{"formula": "Pb2Zn3Se5", "sg": "#160", "case": "at a pressure of 3 GPa", "xc": "BEEF-vdW", "average volume per atom [A^3/atom]": 27.9}
{"formula": "Pd3InSn2", "sg": "P-6m2", "case": "at 2 GPa", "xc": "PET-OMat-S (machine-learned potential)", "average volume per atom [A^3/atom]": 20.6}
{"formula": "Cu4Zn2SnGeSe8", "sg": "C2", "case": "at 0.5 GPa", "xc": "PET-OMAD-S (machine-learned potential)", "average volume per atom [A^3/atom]": 21.8}
{"formula": "CaCrRh2", "sg": "#123", "xc": "PET-OMat-S (machine-learned potential)", "average volume per atom [A^3/atom]": 16.5}
{"formula": "B2 CoFe", "xc": "EAM (force field)", "average volume per atom [A^3/atom]": 11.4, "experiment": "volume 11.66 Å³/atom (diffraction)"}
{"formula": "V3IrRh", "sg": "Cmmm", "xc": "r²SCAN", "average volume per atom [A^3/atom]": 13.6}
{"formula": "6H-ZnS", "sg": "P63mc", "case": "+3% uniaxial strain along [11-20]", "xc": "r²SCAN", "average volume per atom [A^3/atom]": 19.8, "experiment": "unstrained ZnS (16-layer polytype, P63mc): volume 19.78 Å³/atom (diffraction)"}
{"formula": "RbK2P", "sg": "#221", "xc": "r²SCAN", "average volume per atom [A^3/atom]": 40.7}
{"formula": "Cs3PSeS2", "sg": "#8", "case": "Cm ordering, 33% unlike pairs", "xc": "r²SCAN", "average volume per atom [A^3/atom]": 35.7}
{"formula": "TaCo", "sg": "#51", "xc": "EAM (force field)", "average volume per atom [A^3/atom]": 13.7}
{"formula": "BaMoS4", "sg": "#88", "xc": "HSE", "average volume per atom [A^3/atom]": 28.6}
{"formula": "LaNd2SnO", "sg": "#123", "case": "biaxial ε∥ = -1%, (001) plane", "xc": "HSE", "average volume per atom [A^3/atom]": 24.5}
{"formula": "Ge5S4Se6", "sg": "#12", "xc": "r2SCAN+D3(BJ)", "average volume per atom [A^3/atom]": 21.6}
{"formula": "CaAgAs", "sg": "P-62m", "xc": "SCAN", "average volume per atom [A^3/atom]": 21.1, "experiment": "volume 21.32 Å³/atom (diffraction)"}
{"formula": "RbNiF6", "sg": "#166", "xc": "optPBE-vdW", "average volume per atom [A^3/atom]": 15.1}
{"formula": "auric chloride", "sg": "#14", "xc": "MACE-MPA-0+D3(BJ) (machine-learned potential)", "average volume per atom [A^3/atom]": 27.0, "experiment": "volume 26.81 Å³/atom (diffraction)"}
{"formula": "YScGaN3", "sg": "Imm2", "xc": "LAK", "average volume per atom [A^3/atom]": 12.3}
{"formula": "CoFe7B4", "sg": "#38", "case": "at a pressure of 3 GPa", "xc": "SevenNet-0 (machine-learned potential)", "average volume per atom [A^3/atom]": 8.8}
{"formula": "MoNi5", "sg": "#189", "case": "at a pressure of 20 GPa", "xc": "GGA-PBEsol", "average volume per atom [A^3/atom]": 10.3}
{"formula": "CsY2TlTe4", "sg": "#187", "case": "biaxial ε∥ = +2.4%, (0001) plane", "xc": "GGA-PBEsol", "average volume per atom [A^3/atom]": 36.2}
{"formula": "C7H3F2N", "sg": "#11", "case": "at a pressure of 3 GPa", "xc": "rVV10", "average volume per atom [A^3/atom]": 9.8, "experiment": "C7H3F2N (P21/m) at ambient pressure: volume 11.80 Å³/atom (172 K, diffraction)"}
{"formula": "ScCoSiC", "sg": "Pmc21", "xc": "r2SCAN+rVV10", "average volume per atom [A^3/atom]": 13.5}
{"formula": "MgFePdPt", "sg": "Pmma", "case": "Pmma order with 100% unlike pairs", "xc": "r²SCAN", "average volume per atom [A^3/atom]": 14.7}
{"formula": "rutile-type silicon(IV) oxide", "xc": "BKS (force field)", "average volume per atom [A^3/atom]": 7.6, "experiment": "volume 7.77 Å³/atom (300 K, diffraction)"}